First-principles data

Crystal	Symmetry	Case	Theory	Volume [Å³/atom]	experimental value
cubic GaPd	Pm$\bar{3}$m, No. 221	-	PBEsol+SOC	14	GaPd (P213): volume = 14.68 Å³/atom (295 K, diffraction)
trigonal TlGeTe$_3$	P$\bar{3}$1m, No. 162	-	rev-vdW-DF2	32	-
cubic Tl$_2$Ca$_6$O	Fm$\bar{3}$m, No. 225	-	vdW-DF3-opt1	26	-
orthorhombic Cu$_2$Ru	Cmcm, No. 63	-	r2SCAN	12	-
orthorhombic PtRuW$_2$	Pmmm, No. 47	-	PBEsol	15	-
monoclinic Al$_5$IrTi$_2$	C2/m, No. 12	-	PET-OMat-S (machine-learned potential)	16	-
Ca2Pb3O8	C2/m	-	r2SCAN	15	-
cubic HgRbCsTe	F$\bar{4}$3m, No. 216	-	LAK	45	-
ZnAl2SnO6	R3	-	MACE-MPA-0 (machine-learned potential)	10	-
orthorhombic Ga$_2$InPdLa	Imm2, No. 44	biaxial ε$_∥$ = +3%, (100) plane	PBEsol	22	-
cubic CaSiO$_3$ perovskite	Pm$\bar{3}$m, No. 221	at a pressure of 6 GPa	PBEsol	9	CaSiO3 (P-1) at ambient pressure: volume = 12.18 Å³/atom (diffraction)
hexagonal Pd$_3$C	P6$_3$22, No. 182	-	rSCAN	13	-
Dy2S2Te	I4/mmm	-	PBEsol	25	-
monoclinic La$_3$NOS$_2$	C2/m, No. 12	-	MACE-MPA-0+D3(BJ) (machine-learned potential)	22	-
orthorhombic Hg$_4$ZnSTe$_4$	Imm2, No. 44	-	r2SCAN	32	-
trigonal Pt$_3$SnSe$_8$	P$\bar{3}$m1, No. 164	-	r²SCAN+D3(BJ)	22	-